Computed values

compound	space group	case	method	remark	result	measured
MoNbAs₃	C2/m	(100) plane strained biaxially by -2.4%	r2SCAN meta-GGA	-	DOS within ~0.2 eV of EF 0.463 states/eV per atom; strain-induced change in total energy 15.40 meV/atom; ⟨σ∥⟩ (tension positive) -5.923 GPa	-
TiTa2Mo5	I4/mmm	-1.6% uniaxial strain along [110]	r2SCAN meta-GGA	-	DOS within ~0.2 eV of EF 0.757 states/eV per atom; strain-induced change in total energy 2.048 meV/atom; uniaxial stress (+ tensile, − compressive) -2.802 GPa	-
defect chalcopyrite HgGa₂Se₄	-	under uniaxial strain of +1% in the [001] direction	HSE06@PBE	-	calculated lowest direct band-gap energy E_dir 1.765 eV	unstrained HgGa2Se4 (thiogallate, I-4): smallest direct gap = 1.95 eV (300 K, optical)
Y₄Li₂InGa	R-3m	-	r2SCAN meta-GGA	-	formation enthalpy -0.40 eV/atom	-
Hf₃Ta₃In₂	I4mm	-	r2SCAN meta-GGA	-	DOS within ~0.2 eV of EF 0.656 states/eV per atom; G_VRH 63.39 GPa; Young's modulus (Voigt–Reuss–Hill average) 164.1 GPa; single-crystal elastic constant C11 248.1 GPa; single-crystal elastic constant C12 63.46 GPa; single-crystal elastic constant C13 103.2 GPa	-
BaRhO₆I	P312	at a pressure of 15 GPa	DFT-LDA	-	electron band mass 1.13 mₑ	-
Mg6SSeTe4	P3m1	-	r2SCAN meta-GGA	-	reciprocal of the direction-averaged inverse hole effective mass 0.611 mₑ	-
BaZrN₂	P4/nmm	under uniaxial strain of +3% in the [001] direction	r2SCAN meta-GGA	-	reciprocal of the direction-averaged inverse hole effective mass 0.543 mₑ; strain-induced change in total energy 4.367 meV/atom; uniaxial stress (+ tensile, − compressive) 2.569 GPa	-
TaCoSe5	Cmcm	-	r²SCAN+rVV10	-	cell volume per atom 20.8 Å3/atom	-
CoPtO₄	I4₁md	ferromagnetic	rMS-RPBEl	-	DOS within ~0.4 eV of EF 0.495 states/eV per atom; spin polarization P close to the Fermi level -33.63 %; largest local spin magnetic moment μ_spin 0.237 μB	-
LaMnNP	P4/nmm	ferromagnetic	HSE06 hybrid DFT	-	calculated band gap 0.00 eV	-
GeS₂	P4₁2₁2	-	HSE06 hybrid DFT	-	electron band mass 0.66 mₑ	-
RbCuF₆	R-3	-	HSE06 hybrid DFT	-	formation enthalpy -1.30 eV/atom	-
C6H2B2Cl2Se4	P-1	-	rVV10	-	formation enthalpy -0.12 eV/atom	-
BaMgAu	P-62m	under uniaxial strain of -1.5% in the [11-20] direction	DFT (PBEsol)	-	cell volume per atom 27.9 Å3/atom	-
SrPdNi4	P-6m2	-	PET-OMat-S (machine-learned potential)	-	lowest ω_opt(Γ) (< 0 if imaginary) 79.52 cm^-1	-
PbMgS₂	P3m1	-	r2SCAN meta-GGA	-	reciprocal of the direction-averaged inverse hole effective mass 0.660 mₑ	-
Heusler MnCo₂Si	Fm-3m	-	TPSS	-	net magnetization 1.25 μB per atom	saturation moment per atom = 1.25 μB (L2_1 Heusler)
Ni₂V₂O₇	C2/c	-	PBEsol+DMFT	not the ground state	calculated band gap 2.83 eV	-
spinel CdGa2O4	Fd-3m	at 4 GPa	GLLB-SC	-	calculated band gap 3.78 eV	CdGa2O4 (Fd-3m) at ambient pressure: band gap = 3.5 eV (powder, diffuse reflectance)
W₂Mo₂SSe₇	P3m1	+1.5% (0001) biaxial strain, out-of-plane dimension fixed	HSE06@PBE	-	calculated band gap 0.78 eV	-
TaP	Cmcm	(001) plane strained biaxially by +2%	DFT (PBEsol)	doubtful: two programs disagree under PBEsol	k (589 nm) 3.148	-
VMnIrAu	Pmmm	-	DFT-LDA	doubtful	formation enthalpy -0.11 eV/atom	-
In5PSb4	R3m	-	PET-OMat-S (machine-learned potential)	-	lowest ω_opt(Γ) (< 0 if imaginary) 20.03 cm^-1	-
Cr₃Si	Pm-3n	(001) plane strained biaxially by +3%	r²SCAN-L	-	cell volume per atom 11.7 Å3/atom	unstrained Cr3Si (Pm-3n): volume = 11.81 Å³/atom (diffraction)
ZrCd₂	I4₁/amd	-	PET-OMAD-S (machine-learned potential)	-	cell volume per atom 20.6 Å3/atom	-
PbBi₂O₆	P-31m	-	r²SCAN+rVV10	-	electron band mass 0.38 mₑ	-
Pb₂S₃	C2/c	-	M06-SX	-	calculated lowest direct band-gap energy E_dir 1.757 eV	-
CdSe	P42/mnm	+3% biaxial strain in the (100) plane	HSE06 hybrid DFT	doubtful: two programs disagree under PBEsol	strain-induced change in total energy 8.701 meV/atom	-
Mg₃Pd₄Hg₂	P-3m1	-	HSE06 hybrid DFT	-	DOS within ~0.2 eV of EF 0.289 states/eV per atom	-
MnFeCo₃PtNi₂	P2/m	-	HSE06 hybrid DFT	-	calculated band gap 0.00 eV	-
LiCd₂GaTe₄	I-4	-	HSE06 hybrid DFT	-	cell volume per atom 32.4 Å3/atom	-